CrInLa3S7 [P1] was studied in HSE06, where its theoretical minimum direct band gap equals 2.21 eV.
N2NaV [I-42d] was studied in r2SCAN, where its theoretical minimum direct band gap equals 1.85 eV.
Within r2SCAN+U, Ba3Fe2NpO9 [P-3m1] is found to have a theoretical minimum direct band gap of 2.39 eV and a theoretical E_gap with SO coupling of 2.03 eV.
Within HSE06, Cs2KSn2F7 [C2/m] is found to have a theoretical minimum direct band gap of 4.52 eV, a theoretical E_gap with SO coupling of 4.27 eV and a theoretical lowest direct energy gap with spin–orbit effects of 4.50 eV.
KCuHgS2 [P2/c] was studied in HSE06, where its theoretical minimum direct band gap equals 2.95 eV, its theoretical E_gap with SO coupling equals 2.47 eV and its theoretical lowest direct energy gap with spin–orbit effects equals 2.94 eV.
Cl8Cu3Pd [C2/m] was studied in HSE06, where its theoretical minimum direct band gap equals 2.36 eV.
Within HSE06, RbTl3I4 [Cmmm] is found to have a theoretical minimum direct band gap of 2.93 eV, a theoretical E_gap with SO coupling of 2.44 eV and a theoretical lowest direct energy gap with spin–orbit effects of 2.44 eV.
Bi2S9Y4 [P-3c1] was studied in HSE06, where its theoretical minimum direct band gap equals 3.07 eV, its theoretical E_gap with SO coupling equals 2.14 eV and its theoretical lowest direct energy gap with spin–orbit effects equals 2.14 eV.
Within HSE06, tristrontium diantimonide (Sr3Sb2) [Pnma] is found to have a theoretical minimum direct band gap of 1.43 eV, a theoretical E_gap with SO coupling of 1.28 eV and a theoretical lowest direct energy gap with spin–orbit effects of 1.36 eV.
Within HSE06, BeMgO4Zn2 [I-42m] is found to have a theoretical minimum direct band gap of 3.99 eV and a theoretical E_gap with SO coupling of 3.99 eV.
ordered Mg0.5Hg0.5Br [R-3m] was studied in r2SCAN+rVV10, where its theoretical minimum direct band gap equals 2.82 eV and its theoretical E_gap with SO coupling equals 2.31 eV.
AuBr2Cl6Cs [P1] was studied in r2SCAN+rVV10, where its theoretical minimum direct band gap equals 1.63 eV and its theoretical E_gap with SO coupling equals 1.57 eV.
CuGeS7Sm3 [P63] was studied in HSE06 (remark: 4f levels left out), where its theoretical minimum direct band gap equals 2.90 eV.
F6GaPd [P-1] was studied in HSE06, where its theoretical minimum direct band gap equals 2.77 eV.
Within r2SCAN, AgHfKS3 [P21/m] is found to have a theoretical minimum direct band gap of 1.29 eV and a theoretical E_gap with SO coupling of 1.24 eV.
C7H5N3OS [P21/c] was studied in HSE06, where its theoretical minimum direct band gap equals 3.38 eV and its theoretical E_gap with SO coupling equals 3.36 eV.
C10H8O3 [P-1] was studied in HSE06, where its theoretical minimum direct band gap equals 3.80 eV and its theoretical E_gap with SO coupling equals 3.75 eV.
Within HSE06, Br6InLiTh [P-31c] is found to have a theoretical minimum direct band gap of 3.78 eV, a theoretical E_gap with SO coupling of 3.50 eV and a theoretical lowest direct energy gap with spin–orbit effects of 3.72 eV.
CuN7P4 [Pmn21] was studied in HSE06, where its theoretical minimum direct band gap equals 4.47 eV and its theoretical E_gap with SO coupling equals 4.45 eV.
ZnGeP2 [P-4m2] was studied in GW (G0W0 from r2SCAN), where its theoretical minimum direct band gap equals 1.19 eV, its quasi-particle pole strength at the valence band top equals 0.76, its CBM quasiparticle weight Z equals 0.78, its theoretical E_gap with SO coupling equals 0.99 eV and its theoretical lowest direct energy gap with spin–orbit effects equals 1.17 eV. Experiment gives ZnGeP2 (chalcopyrite, I-42d) a smallest direct gap of 2.37 eV (300 K, A transition, pseudodirect material) and a band gap of 2.2 eV (298 K).
Within HSE06, Br6NaOs [C2/c] is found to have a theoretical minimum direct band gap of 1.43 eV.
Within HSE06, Ga3O20P6Rb [C2221] is found to have a theoretical minimum direct band gap of 6.89 eV and a theoretical E_gap with SO coupling of 6.85 eV.
Within r2SCAN+rVV10, Au2CuKS2 [C2/m] is found to have a theoretical minimum direct band gap of 1.69 eV and a theoretical E_gap with SO coupling of 1.06 eV.
IrP3Si3 [P21] was studied in HSE06, where its theoretical minimum direct band gap equals 2.26 eV, its theoretical E_gap with SO coupling equals 1.98 eV and its theoretical lowest direct energy gap with spin–orbit effects equals 2.20 eV. In the lab, IrP3Si3 (Cm) shows a smallest direct gap of 1.8 eV (powder, diffuse reflectance).